DFT results

## intermetallic TaRu2Co (space group P4/mmm, #123)
PBEsol results
volume: 13.5 Å³/atom

## barium zirconium sulfide BaZrS3 (space group P3m1, #156)
GW (G0W0@LDA) results
theoretical band gap: 2.23 eV
experiment: BaZrS3 (Pnma): band gap = 1.92 eV (single crystal, 295 K, band-to-band photoluminescence)

## tungsten molybdenum oxide W3MoO12 (space group Pmm2, #25), -3% uniaxial strain along [010]
HSE06 results
theoretical band gap: 1.44 eV

## HgSiO3 (space group C2/m, #12)
PBE results
mean electron mass: 0.21 m_e

## lanthanum titanium gallium oxide La2TiGaO6 (space group R-3, #148)
PBE results
largest spin moment on one atom: 0.901 μB

## SrB6 (space group Pm-3m)
PBEsol results
lattice constant a: 4.175 Å
density: 3.478 g/cm³
mean distance to the nearest neighbour: 1.889 Å
shortest distance from B to its first shell of neighbours: 1.692 Å
longest distance from B to its first shell of neighbours: 1.756 Å
experiment: a = 4.198 Å (cubic), density = 3.39 g/cm³

## Ga2B3N3As2 (space group Cm, #8)
PBE results
energy of formation: -0.11 eV/atom

## Mo2S3Se (space group Imm2, #44), +3% biaxial strain in the (001) plane, other dimensions held
GFN1-xTB (tight binding) results
remark: doubtful: it relaxed to a cell whose proportions differ from the given one's by over 8%
energy relative to the unstrained cell: 11.00 meV/atom
mean in-plane stress, positive in tension: 2.902 GPa

## intermetallic Li2Ag (space group R3m, #160)
PW91 results
theoretical band gap: 0.00 eV

## intermetallic FePtPd2 (space group Fm-3m, #225)
EAM (force field) results
elastic constant C11: 174.2 GPa
elastic constant C12: 193.7 GPa
elastic constant C44: 72.23 GPa

## Mg2AsCl (space group R3m, #160), at 2 GPa
PBE results
volume: 25.3 Å³/atom

## sodium lithium iron fluoride NaLiFe2F6 (space group Amm2, #38), -1% uniaxial strain along [001]
PBEsol results
net moment: 0.80 μB/atom

## RuCuAl (space group I4mm)
PET-OMat-S (machine-learned potential) results
shear modulus (Hill average): 52.95 GPa
Young's modulus (Hill average): 143.3 GPa
elastic constant C11: 182.8 GPa
elastic constant C12: 151.5 GPa
elastic constant C13: 148.8 GPa
elastic constant C33: 199.5 GPa

## NbCl2I2 (space group Immm, #71)
PBE0@PBE results
theoretical band gap: 2.51 eV

## CrNbSe4, sheet, -1.2% biaxial strain in its plane
revPBE results
theoretical band gap: 0.00 eV

## Hf4CN3 (space group Cmmm, #65), +1.5% uniaxial strain along [100]
PBEsol results
lattice constant a: 6.489 Å
lattice constant b: 9.021 Å
lattice constant c: 3.182 Å
density: 13.69 g/cm³
mean distance to the nearest neighbour: 2.252 Å
shortest distance from Hf to its first shell of neighbours: 2.241 Å